DFT results

Formula, Symmetry, System, lab value, Theory, Remark, Calculated VBM–CBM gap [eV]
tausonite (TiSrO3), -, "+1.5% biaxial strain in the (001) plane, other dimensions held", "unstrained TiSrO3 (perovskite, Pm-3m): band gap = 3.25 eV (ellipsometry)", GW (G₀W₀@PBE), -, 3.2
SnCdO2, No. 99, -, -, HSE06@PBE, -, 1.1
ordered Mg0.25Cd0.25Zn0.5Te, No. 6, -, -, DFT-PBEsol, -, 1.3
MoSSe, No. 186, -, "MoSSe (P3m1): optical gap = 1.68 eV (film, 1 layer, photoluminescence)", B3PW91, -, 1.6
Ga2NiS4, No. 12, +1% uniaxial strain along [010], "unstrained Ga2NiS4 (trigonal layered, P-3m1): optical gap = 1.5 eV (single crystal, reflectance with Kramers-Kronig analysis)", DFT (LDA), -, 0.0
WOSe, P-6m2, -, -, DFT-HSE06, "doubtful: the step to a band edge, which was taken from another method's bands, may not hold here", 0.0
GaIn2P3, No. 119, -, -, DFT-r2SCAN, -, 1.3
Ir2CoNi5Si8, Pm, -, -, optB88-vdW, -, 0.0
ordered SnS0.5Se1.5, No. 164, -1.5% biaxial strain in the (0001) plane, -, PBE+D3(BJ), -, 0.4
CdK6Te4, No. 186, -, "band gap = 2.51 eV (powder, optical)", PBE+D3(BJ), -, 1.6
Cd6S2Se3Te, No. 157, -, -, HSE06@PBE, -, 1.7
loellingite FeAs2, -, -, "band gap = 0.2 eV (marcasite/loellingite type, 300 to 550 K, thermal gap, from slope Eg/2kT, resistivity vs temperature)", RPBE, -, 0.3
ordered Al0.5Ga0.5As, No. 8, -, -, SCAN, -, 1.0
ordered In0.5Al0.5N, No. 166, on the lattice of ScAlN2, "In0.5Al0.5N (alloy, wurtzite, P63mc): optical gap = 2.56 eV (film, sputtered on sapphire, degenerate n-type 10^20-10^21 cm-3, Burstein-Moss shifted)", DFT (LDA), -, 2.3
Bi3TiHfCu, No. 25, on the lattice of CuHfTiSb3, -, DFT-PBEsol, -, 0.0
SnTiS4, No. 12, -, -, SCAN, -, 0.0
CaLi2SiO4, No. 121, at 5 GPa, -, HSE06@PBE, -, 7.6
Cd2Zn6S6TeSe, Pm, -, -, mBJ, -, 1.9
Ni3Co3Mn2, No. 115, +1% uniaxial strain along [001], -, DFT-PBE, -, 0.0
Cr2YRbO6, No. 123, "-3.6% uniaxial strain along [100], other dimensions held", -, HSEsol, -, 0.0
ZrSi5Ge6, No. 8, -, -, DFT-PBEsol, -, 0.0
AlIn2As2Sb, No. 44, -, -, DFT-HSE06, -, 0.6
Co4MoTa, No. 216, -, -, DFT (LDA), -, 0.0
V3Co, Pm-3n, -, -, RPBE, -, 0.0